* Nd2BiO2 (I4/mmm, #139), +1% biaxial strain in the (001) plane: DFT (PBEsol) D(E) averaged from about 0.2 eV below to about 0.2 eV above E_F 2.201 states/eV per atom, spin polarisation of the electronic states near the Fermi level 93.24 %, maximum spin magnetic moment on a single atom 2.897 μ_B, energy relative to the unstrained structure 1.473 meV/atom, mean in-plane stress (negative in compression) 1.334 GPa
* GeSi5 (P3m1, #156), at 1 GPa: Tersoff (force field) atomic volume 20.2 Å3/atom
* TiMoSe2Te2 (P3m1, #156), on the lattice of WMoSe2Te2: DFT (LDA) D(E) averaged from about 0.2 eV below to about 0.2 eV above E_F 0.433 states/eV per atom
* Y2Ge2Te5 (P-3m1, #164): rVV10 bulk modulus B 34 GPa
* VSnSe2S2 (P3m1, #156), -4.5% uniaxial strain along [1-100]: PBE+D3(BJ) D(E) averaged from about 0.2 eV below to about 0.2 eV above E_F 0.304 states/eV per atom, spin polarisation of the electronic states near the Fermi level 70.35 %, maximum spin magnetic moment on a single atom 1.170 μ_B, energy relative to the unstrained structure 13.16 meV/atom, uniaxial stress (+ tensile, − compressive) -4.416 GPa
* In3Ga2AlSb6 (P3m1, #156): PET-OMat-S (machine-learned potential) enthalpy of formation -0.11 eV/atom
* Sr2HfSnO6 (P4/mmm, #123), at 5 GPa: DFT (PBEsol) electron band mass 0.33 m0
* LaYP2 (P4/mmm, #123): DFT (r2SCAN) density 4.718 g/cm³, mean NN distance 2.939 angstrom, cell parameter a 4.165 angstrom, c 5.878 angstrom, average distance from the P site to its 6 nearest neighbors 2.943 angstrom
* BiInSeTe2, sheet: PBE+D3(BJ) electron band mass 0.26 m0
* Cd3Cu3P4 (P-42m, #111), at 8 GPa: DFT (PBE) volumetric strain -8.676 %
* InGa6AlN8 (Cm, #8), -1.5% uniaxial strain along [100]: LAK calculated direct band gap 2.406 eV
* V2MoO8, sheet, +1% uniaxial strain along a shortest lattice vector: DFT (LDA) directional harmonic mean hole mass ⟨1/m_h*⟩⁻¹ 5.843 m0
* RhSi (P21/c), -2.4% uniaxial strain along [001]: DFT (PBE) atomic volume 13.4 Å3/atom; vs measured: unstrained RhSi (P21/c): volume 13.04 Å³/atom (diffraction)
* LiPb (Pmmn, #59): DFT (PBEsol) atomic volume 23.1 Å3/atom; vs measured: LiPb (R-3m): volume 22.21 Å³/atom (diffraction)
* ordered GaAs0.625Sb0.375 (Cm, #8): DFT (PBE) enthalpy of formation -0.26 eV/atom
* NbIrSi2 (P21/m, #11), at 6 GPa: DFT (PBEsol) cell parameter a 4.561 angstrom, b-axis lattice constant 4.051 angstrom, c 6.077 angstrom, density 10.24 g/cm³, mean NN distance 2.426 angstrom, average distance from the Ir site to its 6 nearest neighbors 2.479 angstrom
* Ga3Al2P3As2 (R3m, #160): PET-OMAD-S+D3(BJ) (machine-learned potential) atomic volume 20.6 Å3/atom
* SrTi2ZrO6 (P4/mmm, #123), at 12 GPa: DFT (LDA) D(E) averaged from about 0.2 eV below to about 0.2 eV above E_F 0.441 states/eV per atom
* Ag2MgPb (P63/mmc, #194): DFT (r2SCAN) atomic volume 22.4 Å3/atom
* Ti2Ag (I4/mmm): DFT (r2SCAN) D(E) averaged from about 0.2 eV below to about 0.2 eV above E_F 0.578 states/eV per atom, average Fermi velocity 3.850 10⁵ m/s
* Ga2SeS, sheet, -2% biaxial strain in its plane: PET-OMat-S (machine-learned potential) minimum optical phonon frequency ω_min at the Γ point (imaginary modes negative) 62.26 cm^-1
* Co3In2Te2 (R-3m, #166), no spin: DFT (PBEsol) cell parameter a 5.413 angstrom, c 14.96 angstrom, density 8.685 g/cm³, mean NN distance 2.523 angstrom
* YCoAl9 (P63/mmc, #194): DFT (PBE) maximum spin magnetic moment on a single atom 0.000 μ_B
* HfWO5 (Pmn21, #31): DFT (PBEsol) cell parameter a 3.835 angstrom, b-axis lattice constant 3.903 angstrom, c 13.21 angstrom, density 7.430 g/cm³, mean NN distance 1.893 angstrom
* beta-Mg3As2 (P-3m1): hybrid DFT (HSE06) calculated direct band gap 1.568 eV; vs measured: Mg3As2 (cubic, Ia-3): band gap 2.6 eV
* PdNi3Ge2Si2 (Pm, #6): DFT (PBE) atomic volume 13.7 Å3/atom
* HgGaAlO4 (R3m, #160): DFT (PBEsol) atomic volume 11.4 Å3/atom
* KNaSe (F-43m), on the lattice of RbNaSe: GW (G0W0@LDA) calculated direct band gap 3.046 eV
* Zr2Se3S, sheet, +3% biaxial strain in its plane: MS2 directional harmonic mean hole mass ⟨1/m_h*⟩⁻¹ 0.234 m0, energy relative to the unstrained structure 17.02 meV/atom, mean normal membrane stress (tension positive) 2.252 N/m
* TaNb3N4 (P-6m2): PET-OMAD-S (machine-learned potential) atomic volume 10.7 Å3/atom
* NiAs-type CrTe: DFT (PBEsol) net magnetization 1.73 Bohr magnetons per atom; vs measured: saturation moment per atom 1.2 μB (extrapolated to 0 K)
* ordered Ga0.5Al0.5Sb (P3m1, #156): DFT (PBE) atomic volume 30.0 Å3/atom